Computed values

[PBEsol] hcp Co in P63/mmc, (0001) surface, 13.9 Å film: electronic DOS in a window of about ±0.2 eV centered on the Fermi energy = 0.865 states/eV per atom, spin polarization P close to the Fermi level = -63.50 %, largest local spin magnetic moment μ_spin = 1.671 μB
[r²SCAN+rVV10] α-tin: V/N = 34.9 Å^3/atom; vs expt.: volume 34.19 Å³/atom (diffraction)